Calculated properties

[DFT-LDA] La,Ti-codoped polar orthorhombic (Pca2_1) Hf0.5Zr0.5O2 with La on 6.25% and Ti on 3.12% of the cation sites and compensating vacancies on 1.56% of the O sites, fully relaxed Zr15Hf14La2TiO63 supercell, one special quasi-random structure (remark: not checked against measurements): calculated E_gap (counting any defect levels) = 3.04 eV
[r2SCAN meta-GGA] titanium diboride (space group P6/mmm), Ag diffusing by the vacancy mechanism, occupying the Ti lattice site, associated with a missing Ti atom (remark: not checked against measurements; may not be converged with the cell's size): impurity–vacancy binding energy (positive if attractive) = 0.12 eV
[r²SCAN with HSE06 band edges] MgSe8Zn7 (space group F-43m), Ti at the Mg position (Ti_Mg), chemically ordered alloy (remark: such peaks were too low in GaN; this method missed its lab check on levels): peak photon energy emitted if hole capture by the 0 charge state is radiative = 1.37 eV
[r²SCAN+rVV10//rev-vdW-DF2] H adatom on the Mo(110) surface with an initial CH2CHCH2 areal density of 2.7 nm⁻², slab cell with a surface area of 1.12 nm² (remark: the same calculation in rev-vdW-DF2 missed its lab check on clean surfaces): E_f [reference species: H2(g)] = -0.82 eV, change in adsorption energy relative to the clean surface (positive = weaker binding) = -0.01 eV
[r²SCAN on HSE06 geometries] quartz (silicon(IV) oxide) (space group P3_221), Ga at the Si position (Ga_Si), charge +1, spin 1, about C1 symmetry, nucleus: O with 2 Si at 1.59 to 1.64 Å, 2.48 Å from the atom with the most spin (remark: HSE06, which gave the structure, may spread the hole too far): integrated spin magnetization in the atom's Voronoi volume = 0.139 electrons
[transition-state theory on HSE06-D3(BJ)//r²SCAN+rVV10] a-Ta2O5 (4.7 OH/nm²), reaction MoCl5 → MoCl4* + Cl* (with one of the surface's O pulled off it and onto the Mo in the product's settled form), 1.27 nm² periodic slab, gas held at 10 Pa (remark: r2SCAN+rVV10 missed its lab check on sticking probabilities; a higher saddle may lie on the way; an upper limit; no saddle was found; one patch of a glass that a learned potential made; other bonds change too; the slab has a lower form): base-10 logarithm of the reactive sticking coefficient, 250 °C = 0.0
[B3LYP-D4/C-PCM] intermediate minimum along the reaction coordinate for Si–O scission by H3PO4 in the water-solvated SiO2 model cluster Si(OH)2F-OSiH3, 3 further explicit waters, etchant at 1 mol/L, associative path; at this point: adduct: Si–O distance to the leaving group = 1.681 Å
[ωB97M-V/SMD//B3LYP-D4 with no outer waters] [Ru(C2H6O2)(H2O)4]3+ (solvent: water), octahedral, doublet, ligand bound by 2 alcohol OH, protonated at coordinated alcohol O ×2; ligand, in any protonation state: ethylene glycol: lowest Wiberg bond order from Ru to the ligand's alcohol OH = 0.36, highest Wiberg bond order from Ru to the ligand's alcohol OH = 0.41, lowest Ru–O(H2O) WBI = 0.35, largest Wiberg index between ruthenium and any aqua ligand = 0.42
[harmonic transition-state theory on optB88-vdW//rev-vdW-DF2] cleavage of bromine from surface-bound TaBr5, with TaBr4 and Br both staying adsorbed, on Al3Ta(110) terminated by aluminum (remark: the same calculation in rev-vdW-DF2 missed its lab check on barriers; the program warned about an electronic state): log10 of the rate constant of the forward reaction in s⁻¹ at 200 °C = 10.7, log10 of the rate constant of the forward reaction in s⁻¹ at 300 °C = 11.0, log10 of the rate constant of the forward reaction in s⁻¹ at 400 °C = 11.2, log₁₀(k_−1/s⁻¹), reverse step, per site with θ = 1 for each reacting adsorbate, T = 300 °C = 0.4, common logarithm of the reaction probability per molecule striking the surface from the gas at 300 °C = 0.0
[r²SCAN with HSE06 band edges] α-quartz germanium(IV) oxide, Na in an interstitial position (Na_i) (remark: a lower state may be missing; a further charge may be stable): maximum stable charge state, q_max = 1 e, minimum stable charge state = 0.00 e
[ωB97M-V//ωB97X-D3(BJ)] electron-attachment-induced PH3 loss from gas-phase Mo(CO)3(PH3) giving Mo(CO)3⁻ (remark: not checked against measurements): thermochemical reaction threshold ΔE(0 K) = 0.14 eV
[r2SCAN meta-GGA] Bi at the coincidence interface of Cu(111) with Ta-terminated WC-type TaN(0001), one solute atom per 0.66 nm², matched at 4:3 surface cells, rotated by 30°, TaN strained by -0.6% and -0.6% (remark: not checked against measurements; an idealized interface, with no sites tried inside the TaN; the host has moments that may be an artifact; the conductor would break within itself first): surface segregation energy, substitutional solute in bulk Cu to the Cu fracture surface, negative if bound = -2.77 eV
[HSE06 on r²SCAN geometries] zinc monoxide (space group P6_3mc), a-type threading dislocation, Burgers vector 1/3⟨11-20⟩, line along [0001], glide plane (1-100), core structure: 8 ring, dipole array with cores 18 Å apart (remark: this method missed its lab check): highest occupied level relative to the bulk VBM (bulk band gap 2.54 eV) = 0.21 eV, lowest empty electronic level referenced to the bulk Ev (Eg,bulk = 2.54 eV) = 2.44 eV
[r²SCAN+rVV10] a free-standing (110) film of 8 cation layers cut from monoclinic (P21/c) ZrO2, at -1.5% biaxial strain, bare (remark: not checked against measurements): γ_surf (mean of both faces, relative to the equally strained crystal) = 1.79 J/m^2, relative energy (unstrained monoclinic P21/c bulk taken as zero) = 538.7 meV per cation, relative energy of the identically strained bulk counterpart (unstrained monoclinic P21/c bulk taken as zero) = 15.5 meV per cation, magnitude of the vacuum potential step across the slab = 0.00 eV
[RPBE on rescaled rev-vdW-DF2 geometries] diffusion of subsurface O toward the Al/Ni-terminated NiAl(110) surface, least strongly bound atom of the O adlayer (10.0 nm⁻², 7 per cell), from its lowest-energy site within 2.15 Å below the surface to its lowest-energy adsorption site, other adatoms remaining on the surface (remark: not checked against measurements; the saddle leads to a state with another adatom moved): ZPE-uncorrected overall barrier = 0.75 eV
[r2SCAN meta-GGA] Al4Zr5 (space group P6_3/mcm): unit-cell parameter a = 8.443 Å, unit cell dimension c = 5.794 Å; vs experimental value: a = 8.447, c = 5.81 Å